DFT results

GGA-PBEsol predicts that zinc selenide has a longitudinal speed of sound in a polycrystal of 4.407 km/s, a transverse speed of sound in a polycrystal of 2.321 km/s and an elastic Debye temperature of 274.1 K. In experiments on it, the longitudinal speed of sound is 4.27 km/s (298 K), the transverse speed of sound is 2.46 km/s and the Debye temperature is 273 K.
OFR2 gives LiSePS (Pm) a volume of 18.8 Å³/atom.
SCAN predicts that Nb4PdIn (Cmmm) (remark: doubtful: it includes the strain energy of another functional's geometry) has an energy of formation of -0.24 eV/atom.
HSE06 hybrid DFT gives LaLuO₈V₂ (P2/c, #13) (superlattice, 2/2 stacking) a calculated band gap of 4.47 eV.
BLYP predicts that BaLu2O2 (I4/mmm) has a density of states within about 0.4 eV of the Fermi level of 0.527 states/eV per atom.
HSE06 hybrid DFT predicts that gadolinium arsenate (I4₁/amd, #141) (remark: doubtful: it includes the strain energy of another functional's geometry) has an energy of formation of -2.46 eV/atom.
HSEsol+SOC gives Ge₂LuY (Pmma, #51) (superlattice, 1/1 stacking) a volume of 21.3 Å³/atom.
MACE-MPA-0 (machine-learned potential) predicts that SbTeU (P4/nmm, #129) has an energy of formation of -0.56 eV/atom.
HISS gives delta′-NbN (P63/mmc) a volume of 10.4 Å³/atom. In the lab, it shows a volume of 10.55 Å³/atom (diffraction).
MS0 gives FeMnP₂Ta₈ (P4/m, #83) (superlattice, 2/2 stacking) (remark: doubtful: it includes the strain energy of another functional's geometry) an energy of formation of -0.31 eV/atom.
PET-OMat-S (machine-learned potential) gives CoNiSi₂V₂ (P3̄m1, #164) (superlattice, 2/2 stacking) a bulk modulus of 187 GPa.
r2SCAN meta-GGA predicts that D03 TaW₃ has a density of states within about 0.4 eV of the Fermi level of 0.386 states/eV per atom.
GGA-PBEsol gives GaHf₂ (I4/mcm, #140) a volume of 19.3 Å³/atom. In experiments on GaHf2 (I4/mcm), the volume is 19.74 Å³/atom (diffraction).
SevenNet-l3i5 (machine-learned potential) gives HfNZr (P2/m, #10) an energy of formation of -1.24 eV/atom.
N12 predicts that Co₄GaInNb₄ (P4/m, #83) (superlattice, 1/1 stacking) (remark: doubtful: it includes the strain energy of another functional's geometry) has an energy of formation of -0.27 eV/atom.
PBEsol+DMFT gives MoWIr2Co4 (Amm2) (1 + 1 superlattice) a largest lasting moment of a d shell in the paramagnet of 0.374 μB, a largest instantaneous moment of a d shell of 1.771 μB and a mass enhancement of the quasiparticles of 1.525.
GGA-PBEsol predicts that NiW₄ (I4/m, #87) has a volume of 14.8 Å³/atom.
HSE06 hybrid DFT gives Ba2Sr2Pt2AuZn (P3m1) (4 + 4 superlattice) (remark: doubtful: it includes the strain energy of another functional's geometry) an energy of formation of -0.62 eV/atom.
optPBE-vdW predicts that Cr2HfZrTa2C6 (Pmn21) (2 + 2 superlattice) (remark: not the ground state) has a density of states within about 0.4 eV of the Fermi level of 0.439 states/eV per atom, a spin polarisation near the Fermi level of 37.15 % and a largest spin moment on one atom of 2.021 μB.
r2SCAN meta-GGA gives CPY₁₀ (R3̄m, #166) (superlattice, 2/2 stacking) a density of states within about 0.4 eV of the Fermi level of 1.206 states/eV per atom.
r2SCAN meta-GGA predicts that Ta4FeP (P4/mcc) (remark: doubtful: it includes the strain energy of another functional's geometry) has an energy of formation of -0.36 eV/atom.
r2SCAN meta-GGA predicts that FeRuSi4 (P4/mmm) (1 + 1 superlattice) has a reflectance at 589 nm of 42.24 %, a refractive index at 589 nm of 3.911, an extinction coefficient at 589 nm of 1.721, a refractive index at 193 nm of 2.681 and an extinction coefficient at 193 nm of 2.881.
r2SCAN meta-GGA predicts that CoCu₂NbNiTi (P3̄m1, #164) (superlattice, 2/2 stacking) has a density of states within about 0.4 eV of the Fermi level of 0.842 states/eV per atom.
HSE06 hybrid DFT gives VPdIr4 (C2/m) a density of states within about 0.4 eV of the Fermi level of 0.753 states/eV per atom.
HSE06 hybrid DFT predicts that BaMgSr₂ (P4mm, #99) has an energy of formation of -0.03 eV/atom.
PET-OMAD-S (machine-learned potential) gives CuAgAs2S2 (P21/c) (2 + 2 superlattice) an energy of formation of -0.11 eV/atom.
SCAN+rVV10 gives AsCu₃PY (P3̄m1, #164) (superlattice, 2/2 stacking) a density of states within about 0.4 eV of the Fermi level of 0.096 states/eV per atom.
HSE06 hybrid DFT gives a sheet of Pb2Bi2S5 (two layers, turned 180°, S over a deeper S) a calculated band gap of 1.30 eV.
r2SCAN meta-GGA gives SrCeN2 (R-3m) a volume of 17.2 Å³/atom. Experimentally, it has a volume of 17.00 Å³/atom (diffraction).
GGA-PBEsol gives SSeSn₃Te (Imm2, #44) an energy of formation of -0.37 eV/atom.
r²SCAN+D3(BJ) gives Mo₂S₅Se₃Ti₂ (Cm, #8) a lattice constant a of 24.42 Å, a lattice constant b of 3.276 Å, a lattice constant c of 5.760 Å, a density of 4.946 g/cm³, a mean distance to the nearest neighbour of 2.433 Å and a β of the conventional cell of 93.78 °.
r2SCAN meta-GGA gives Ni2BC (Amm2) (3 + 3 superlattice) a volume of 8.1 Å³/atom.